First-principles data

With EAM (force field), we obtain for orthorhombic TiTa in Cmmm (-1.5% uniaxial strain along [100]) an average volume per atom of 18 Å³ per atom.
Calculations on W2Se3Te in P21/m with PET-OMat-S+D3(BJ) (machine-learned potential) yield a lowest zone-center optical phonon frequency (negative if imaginary) of 19.90 cm⁻¹.
Calculations on rhombohedral Li₂Sb₂O₃Te₃ in R3 with DFT-PBEsol yield a crystallographic density Dx of 5.549 g cm⁻³, an average nearest-neighbor distance of 2.348 Å, a lattice parameter a of 5.620 Å, a cell length c of 22.59 Å and a mean distance between the antimony site and the 3 closest atoms of 2.117 Å.
Calculations on α-MoB with DFT-r2SCAN yield an average volume per atom of 10 Å³ per atom. Experiment gives MoB (I41/amd) a volume of 10.23 Å³/atom (diffraction).